{"formula": "orthorhombic WMoS4", "sg": "Cmm2", "xc": "r2SCAN+D3(BJ)", "V/N [Å³/atom]": 18.2}
{"formula": "NiPS", "sg": "Pca21", "xc": "r2SCAN meta-GGA", "V/N [Å³/atom]": 14.1, "measured": "NiPS (P213): volume 14.16 Å³/atom (diffraction)"}
{"formula": "tetragonal Ag8Sn", "sg": "I4/mmm", "xc": "HSE06 hybrid DFT", "V/N [Å³/atom]": 18.3}
{"formula": "Pb2SnS2Te", "sg": "P-3m1", "xc": "r2SCAN meta-GGA", "V/N [Å³/atom]": 28.4}